First-principles data

LDA predicts that zirconium nitride in P6₃/mmc, #194 (-3% biaxial strain in the (0001) plane) has a density of states within about 0.2 eV of the Fermi level of 0.287 states/eV per atom, an energy relative to the unstrained cell of 41.24 meV/atom and a mean in-plane stress, positive in tension of -19.57 GPa.
PBEsol gives Cr₂WMoN₄ in Pmm2, #25 a longest distance from N to its first shell of neighbours of 2.137 Å.
LDA predicts that chromium phosphide in P6₃/mmc, #194 (remark: doubtful) has a mean Fermi velocity of 3.592 10⁵ m/s.
MACE-MPA-0 (machine-learned potential) predicts that Hf₂TiVO₈ in P-42m, #111 (remark: without LO-TO splitting) has a top optical phonon of 765 cm⁻¹.
PET-OMat-S (machine-learned potential) predicts that tin monoxide in R-3m, #166 (on the lattice of NiO) has an elastic constant C11 of 86.42 GPa, an elastic constant C12 of 389.5 GPa, an elastic constant C13 of 664.1 GPa, an elastic constant C33 of -185.2 GPa and an elastic constant C44 of 120.8 GPa.
PBEsol predicts that CrVO4-type PVO₄ (spins alternating (001) planes) (remark: doubtful: the gap is so narrow that the bands may be crossed or inverted) has a calculated band gap of 0.12 eV.
WC predicts that CuHfF₆ in P-1, #2 (+4.5% shear strain between [100] and [010]) has a density of states within about 0.2 eV of the Fermi level of 0.791 states/eV per atom.
PBEsol gives ScBN₂ in P4/mmm, #123 (at 6 GPa) a lowest optical phonon at the zone centre (negative if imaginary) of -746.8 cm⁻¹.
PBE gives InAlN₂ in P3m1, #156 (at 6 GPa) (remark: without LO-TO splitting) a top optical phonon of 728 cm⁻¹.
vdW-DF gives SnSi₄C₂Ge₃ in R3m, #160 a density of states within about 0.2 eV of the Fermi level of 0.240 states/eV per atom.
PBE predicts that Al₂Cu in I4/mcm, #140 (at 9 GPa) (remark: doubtful: it includes the strain energy of another functional's geometry) has an enthalpy relative to the I4/mmm structure of -53.86 meV/atom.
PBEsol predicts that GeSi₂N₄ in Pm, #6 (+3% uniaxial strain along [010]) has a volume of 11.3 Å³ per atom.
PBE gives Mn5Si3-type pentavanadium trisilicide (remark: doubtful) a volume of 13.3 Å³ per atom. Measurements on V5Si3 (I4/mcm) find a volume of 13.21 Å³/atom (diffraction).
rev-vdW-DF2 gives Si5C4Ge in I-4 a hole mass (harmonic mean over directions) of 0.646 m_e.
rev-vdW-DF2 predicts that Ge₂SbGaTe₅ in P3m1, #156 (+0.8% biaxial strain in the (0001) plane) has a strain normal to the (0001) plane of -0.924 %.
PET-OMat-S (machine-learned potential) predicts that wurtzite SiGe in P6₃mc, #186 (remark: without LO-TO splitting) has a top optical phonon of 398 cm⁻¹. As measured, Si0.5Ge0.5 (diamond-type random alloy, Fd-3m) has a highest zone-centre phonon of 490 cm⁻¹ (film, 300 K, Raman scattering).
PBE predicts that manganese aluminum boride MAB phase (-0.8% uniaxial strain along [100]) has a net moment of 0.16 μB per atom.
PBEsol gives Hg₄S₃Te in I-42m, #121 (+1.2% biaxial strain in the (001) plane) an energy relative to the unstrained cell of 0.916 meV/atom and a mean in-plane stress, positive in tension of 0.463 GPa.
LDA gives beta-zinc pyrovanadate (-3.6% uniaxial strain along [100]) a calculated band gap of 1.69 eV.
SevenNet-0 (machine-learned potential) gives Ba₃O₂Te in I4/mmm, #139 a volume of 32.5 Å³ per atom.
PBE gives Ni3Zn3Ge2 in Pm (+1.5% biaxial strain in the (001) plane) a density of states within about 0.2 eV of the Fermi level of 0.400 states/eV per atom.
PBEsol predicts that LuInTa₂O₈ in P2, #3 (-1.5% biaxial strain in the (001) plane) has a volume of 12.0 Å³ per atom.
PET-OMat-S (machine-learned potential) predicts that Nb2ZrN3 in I4/mmm has a volume of 11.5 Å³ per atom.
PBEsol gives NiPt in R-3m, #166 a density of states within about 0.2 eV of the Fermi level of 1.477 states/eV per atom, a mean Fermi velocity of 3.328 10⁵ m/s, a spin polarisation near the Fermi level of -63.84 % and a largest spin moment on one atom of 0.770 μB. Measurements on Ni0.5Pt0.5 (alloy, Fm-3m) find an ordered moment of 0.28 μB (for Ni, magnetic diffuse neutron scattering).